Computed values

PBEsol gives Cd4Se2STe in Cm a volume of 28.8 Å³ per atom.
PET-OMAD-S (machine-learned potential) gives ordered Mg0.5Zn0.5Se in Cmmm a volume of 25.5 Å³ per atom.
WC predicts that Y5N in R-3m has a volume of 25.6 Å³ per atom.
PBEsol gives Sr4Pt2Au in R-3m a volume of 28.0 Å³ per atom.
HSE06 predicts that Ca2PoTe in P4/mmm has a volume of 33.7 Å³ per atom.
r2SCAN gives Nb3V2W3 in Cmmm a volume of 16.0 Å³ per atom.
PET-OMAD-S (machine-learned potential) gives HfTi3Ta4Si4 in Amm2 a volume of 16.6 Å³ per atom.
WC predicts that CaMgZn2Se4 in Amm2 has a volume of 27.9 Å³ per atom.
PBEsol predicts that ScWN3 in P2_1/m has a volume of 13.8 Å³ per atom.
rev-vdW-DF2 gives ScBi3Se4TeS in Cm a volume of 28.3 Å³ per atom.
r2SCAN gives CoPt2Ni in Pmm2 a volume of 13.3 Å³ per atom.
SevenNet-0 (machine-learned potential) predicts that Ca2MgHf9N3 in P-3m1 has a volume of 19.2 Å³ per atom.
PBEsol predicts that CdSiPAs in I2_12_12_1 has a volume of 22.3 Å³ per atom.
SevenNet-l3i5 (machine-learned potential) gives HfZr2C3 in I4/mmm a volume of 13.0 Å³ per atom.
PET-MAD-S 1.6 (machine-learned potential) predicts that Ti2Ta2Nb2C3 in C2/m (remark: doubtful: it relaxed to a cell whose proportions differ from the given one's by over 8%) has a volume of 13.7 Å³ per atom.
r2SCAN gives MnFePtNi9 in Amm2 a volume of 11.3 Å³ per atom.
Experimentally, InBi (P4/nmm) has a volume of 29.88 Å³/atom (diffraction). PBEsol gives InBi in P4/nmm a volume of 29.3 Å³ per atom.
PET-OMat-S (machine-learned potential) gives Mg3CuAl3Ge2 in P-62m a volume of 17.7 Å³ per atom.
HSE06 predicts that AuIn in P6_3/mmc has a volume of 22.5 Å³ per atom.
PET-OMat-S (machine-learned potential) gives CaMgLa4Se6 in P2/m a volume of 27.0 Å³ per atom.
PET-OMAD-S (machine-learned potential) predicts that CuBSSe in Cc has a volume of 15.1 Å³ per atom.
SevenNet-l3i5 (machine-learned potential) gives Ta3Ru2Al in P4/mmm a volume of 16.3 Å³ per atom.
vdW-DF3-opt1 predicts that InGeTe3 in P-31m has a volume of 31.3 Å³ per atom.
SOGGA gives CdIrSn2 in Cmcm a volume of 20.3 Å³ per atom.